Simulation summary

PET-OMat-S (machine-learned potential) gives O₈TaTi₂V in #47 a bulk modulus B0 of 203 GPa.
GLLB-SC gives LT-GePtTi a directionally averaged hole effective mass (harmonic mean) of 0.620 m_e.
DFT (PBEsol) gives γ-CuBr in F-43m a cell parameter a of 5.589 Å, a volumetric mass density of 5.457 g cm⁻³, a mean nearest-neighbour (NN) spacing of 2.420 Å, a shortest Br–neighbor distance in the first coordination shell of 2.420 Å and a largest Br–ligand distance in the first coordination shell of 2.420 Å. In the lab, CuBr (F-43m) shows a = 5.68 Å (cubic) and a density of 5.05 g/cm³.
PET-OMAD-S (machine-learned potential) predicts that rocksalt NZr in #225 (+3% biaxial strain in the (001) plane) has a volume of 12 A^3/atom. Experimentally, unstrained NZr (Fm-3m) has a volume of 11.99 Å³/atom (diffraction).
DFT (r2SCAN) predicts that FePdSi₂Zr in #119 (remark: doubtful: it includes the strain energy of another functional's geometry) has a ΔHf of -0.6 eV atom⁻¹.
MACE-MPA-0+D3(BJ) (machine-learned potential) gives In4Ga2P3Sb3 in Cm a Hill-averaged shear modulus GH of 23.33 GPa, an aggregate Young's modulus Y (VRH) of 61.62 GPa, a νH of 0.321, a HV (empirical estimate) of 3.523 GPa, a longitudinal sound speed in the polycrystalline material of 4.096 km s⁻¹ and an aggregate shear-wave velocity VS of 2.105 km s⁻¹.
DFT-LDA predicts that Cu₂Ni in #225 (on the lattice of NiPt2) has a maximum atom-resolved spin moment of 0.000 Bohr magnetons.
rev-vdW-DF2 predicts that MoReTe4 in P-6m2 (at 1 GPa) has a volume of 25 A^3/atom.
MACE-MPA-0 (machine-learned potential) gives GeSi₄Sn in #156 a Hill-averaged shear modulus GH of 34.91 GPa, an aggregate Young's modulus Y (VRH) of 90.65 GPa, an elastic stiffness c11 of 122.9 GPa, an elastic stiffness c12 of 48.66 GPa, an elastic stiffness c13 of 47.69 GPa and an elastic stiffness c33 of 142.2 GPa.
revPBE gives a sheet of MoS2 (+1.6% biaxial strain in its plane) an ionization potential (IP) of 5.8 eV.
DFT (PBEsol) gives CN₅V₅Zr in #156 (+1% biaxial strain in the (0001) plane) a density of electronic states g(E) within roughly 0.4 eV on either side of the Fermi level of 0.480 states/eV per atom, an E(ε) − E(0) of 3.561 meV per atom and an average in-plane stress (σxx + σyy)/2 (tensile > 0) of 6.351 GPa.
GW (G0W0 from PBE) predicts that ordered In₀.₂₅Ga₀.₇₅Se₀.₅S₀.₅ in #156 (+2% uniaxial strain along [11-20]) has a computed E_gap of 1.4 eV.
DFT (PBEsol) gives C₂TaW₃ in #194 a volume of 13 A^3/atom.
DFT (PBE) predicts that LaTiO3 in P3m1 has a density of electronic states g(E) within roughly 0.2 eV on either side of the Fermi level of 0.475 states/eV per atom, a spin polarisation of the electronic states near the Fermi level of 96.90 % and a maximum atom-resolved spin moment of 0.777 Bohr magnetons. Measurements on LaTiO3 (orthorhombic, Pnma) find an ordered moment of 0.46 μB (for Ti).
DFT (r2SCAN) predicts that AsBiGa₂ in #115 (at 0.5 GPa) has a density of electronic states g(E) within roughly 0.2 eV on either side of the Fermi level of 0.372 states/eV per atom and an average Fermi velocity of 10.44 10⁵ m/s.
DFT (PBEsol) gives a sheet of SnGe2TeS2Se3 a mean nearest-neighbour (NN) spacing of 2.528 Å, a thickness t measured between outermost atomic centres of 3.433 Å, a cell parameter a of 3.583 Å, a length of lattice vector b of 19.04 Å and a ⟨d⟩ from the Ge site to its 6 NNs of 2.578 Å.
PET-MAD-S 1.6 (machine-learned potential) predicts that monoclinic HNaO (+1% biaxial strain in the (001) plane) has a volume of 10 A^3/atom. In experiments on unstrained HNaO (P21/m), the volume is 10.98 Å³/atom (diffraction).
DFT (PBEsol) predicts that B₃CCr₃V in #38 has a computed E_gap of 0.0 eV.
DFT-LDA predicts that CFe₆Sn₂Ti₃ in #164 (remark: doubtful: it includes the strain energy of another functional's geometry) has a ΔHf of -0.1 eV atom⁻¹.
DFT (PBEsol) predicts that CoIr in #166 (-1.2% uniaxial strain along [0001]) has a volume of 12 A^3/atom.
DFT-LDA gives HfNTi in #65 a density of electronic states g(E) within roughly 0.2 eV on either side of the Fermi level of 0.471 states/eV per atom.
DFT (PBEsol) predicts that ordered SnSe₀.₅Te₀.₅ in #166 (at 1.5 GPa) has a cell parameter a of 4.294 Å, a lattice parameter c of 20.90 Å, a volumetric mass density of 6.629 g cm⁻³, a mean nearest-neighbour (NN) spacing of 2.996 Å, a shortest Te–neighbor distance in the first coordination shell of 3.101 Å and a largest Te–ligand distance in the first coordination shell of 3.101 Å.
DFT (PBE) gives Co₃NTl in #221 (spins ferromagnetic) a density of electronic states g(E) within roughly 0.4 eV on either side of the Fermi level of 0.881 states/eV per atom, a spin polarisation of the electronic states near the Fermi level of -48.75 % and a maximum atom-resolved spin moment of 0.940 Bohr magnetons.
PW91 predicts that Al₃CoCu₂ in #123 has a computed E_gap of 0.0 eV.
LAK predicts that NbVN2 in Pmm2 has a density of electronic states g(E) within roughly 0.2 eV on either side of the Fermi level of 0.092 states/eV per atom.
DFT (PBE) predicts that C₆Ta₂Ti₂VZr in #156 has a density of electronic states g(E) within roughly 0.4 eV on either side of the Fermi level of 0.312 states/eV per atom.
SevenNet-0 (machine-learned potential) predicts that HfTiO4 in Pmmn (at 8 GPa) has a volume of 10 A^3/atom.
rev-vdW-DF2 predicts that O₃PbSe in #11 (+0.5% uniaxial strain along [100]) has a cell parameter a of 4.545 Å, a length of lattice vector b of 5.553 Å, a lattice parameter c of 6.607 Å, a volumetric mass density of 6.949 g cm⁻³, a mean nearest-neighbour (NN) spacing of 1.892 Å and a shortest Se–neighbor distance in the first coordination shell of 1.721 Å. Experiment gives O3PbSe (P21/m) a = 4.544, b = 5.514, c = 6.634 Å (single crystal, single-crystal X-ray diffraction, on the paper's own axes). Experiment gives unstrained O3PbSe (molybdomenite, P21/m) a density of 7.12 g/cm³ (calculated from X-ray cell).
WC predicts that a sheet of W2Se3Te (+0.8% biaxial strain in its plane) has a directionally averaged hole effective mass (harmonic mean) of 0.445 m_e.
PET-OMat-S (machine-learned potential) predicts that Mo₂Re in #69 (+1% biaxial strain in the (001) plane) has an E(ε) − E(0) of 3.971 meV per atom and an average in-plane stress (σxx + σyy)/2 (tensile > 0) of 4.000 GPa.
DFT (r2SCAN) predicts that ordered W₀.₅Mo₀.₅ in #67 (+2% biaxial strain in the (010) plane) has a volume of 16 A^3/atom.
DFT (PBEsol) gives wurtzite AlAs (-2.4% uniaxial strain along [11-20]) an E(ε) − E(0) of 4.567 meV per atom and a uniaxial stress σ (positive in tension) of -2.652 GPa.